Simulation summary

compound, symmetry, experiment, theory, remark, result
ZnBe5Te6, P3m1, -, HSE06, -, calculated least direct gap 3.21 eV
NaLiYScSeS3, R3m, -, HSE06, -, calculated least direct gap 3.26 eV
CaLaAgSeS2, Pnma, -, r2SCAN, -, calculated least direct gap 0.95 eV
CsVO3, Pbcm, "optical gap = 3.37 eV (powder, indirect transition, Tauc plot)", HSE06, -, calculated least direct gap 4.74 eV; calculated band gap with spin-orbit coupling 4.71 eV
Li3InBi2, I-42d, -, HSE06, -, calculated least direct gap 0.51 eV
LaMgMnH6, F-43m, -, HSE06, -, calculated least direct gap 3.51 eV; calculated band gap with spin-orbit coupling 3.31 eV; density 4.47 g/cm³; energy above competing phases 43 meV/atom
Sb2O2ClF, P-1, -, HSE06, -, calculated least direct gap 4.43 eV
ZrOS, R-3m, "ZrOS (cubic, P213): density = 4.87 g/cm³", HSE06, -, calculated least direct gap 3.29 eV; density 4.19 g/cm³; energy above competing phases 64 meV/atom
K2NiF6, R-3m, -, HSE06, -, calculated least direct gap 4.33 eV
HfO2, Pbca, "HfO2 (monoclinic, P21/c): smallest direct gap = 5.61 eV (powder, 300 K, diffuse reflectance)", HSE06, -, calculated least direct gap 5.66 eV
NaLiMo2O2Br2F8, P-1, -, r2SCAN+rVV10, -, calculated least direct gap 1.29 eV
K2Mg4SiAs2, I4/mmm, -, HSE06, -, calculated least direct gap 1.50 eV
InNbO2F2, Pca21, -, HSE06, -, calculated least direct gap 3.11 eV
VSbO4, I41md, -, r2SCAN+U, -, calculated least direct gap 1.30 eV; calculated band gap with spin-orbit coupling 0.67 eV
Cs2HfO3, Cmce, -, r2SCAN, -, calculated least direct gap 4.04 eV
AgGa2Si2AsP4, P21, -, HSE06, -, calculated least direct gap 2.16 eV; calculated band gap with spin-orbit coupling 1.79 eV
CsNdS2, P63/mmc, -, HSE06, 4f levels left out, calculated least direct gap 3.50 eV; calculated band gap with spin-orbit coupling 3.02 eV
ZrWRe2N6, Cmcm, -, HSE06, -, calculated least direct gap 0.48 eV
K3OsN3, P63/m, -, HSE06, -, calculated least direct gap 3.89 eV; calculated band gap with spin-orbit coupling 3.66 eV
MgNb2O6, Pbcn, "optical gap = 4.2 eV (single crystal, 15 K, optical absorption edge), density = 5.04 g/cm³ (columbite)", HSE06, -, calculated least direct gap 5.30 eV; density 5.00 g/cm³; energy above competing phases -44 meV/atom
ZnGe5As2, P-4m2, -, HSE06, -, calculated least direct gap 0.10 eV; density 5.25 g/cm³; energy above competing phases 18 meV/atom
KNiF5, P21, -, HSE06, -, calculated least direct gap 3.39 eV
CaSnN2, R-3m, band gap = 2.3 eV (UV-vis diffuse reflectance), HSE06, -, calculated least direct gap 2.83 eV
α′-Ga2S3, Cc, "band gap = 3.05 eV (monoclinic, single crystal, 300 K, thermoreflectance)", r2SCAN, -, calculated least direct gap 2.33 eV
KCuRh2O4, P-3m1, -, r2SCAN+U, -, calculated least direct gap 1.81 eV
NdOF, Pnma, -, HSE06, 4f levels left out, calculated least direct gap 6.66 eV; calculated band gap with spin-orbit coupling 6.50 eV
Ca2SnC6O6N6, R-3, -, r2SCANh, -, calculated least direct gap 4.02 eV; calculated band gap with spin-orbit coupling 3.99 eV; density 3.11 g/cm³; energy above competing phases 120 meV/atom
GeSiB2As4O13, P21, -, HSE06, -, calculated least direct gap 5.92 eV; calculated band gap with spin-orbit coupling 5.81 eV; density 2.88 g/cm³; energy above competing phases 33 meV/atom
LiAgSn2Si3As6, I222, -, HSE06, -, calculated least direct gap 1.06 eV
In2TeS5, Pnma, -, HSE06, -, calculated least direct gap 1.21 eV
BaLaScZrO6, R3, -, HSE06, -, calculated least direct gap 5.60 eV; calculated band gap with spin-orbit coupling 5.59 eV
alpha-MgAgSb, -, band gap = 0.16 eV (estimate from experiment), HSE06, -, calculated least direct gap 0.75 eV; calculated band gap with spin-orbit coupling 0.28 eV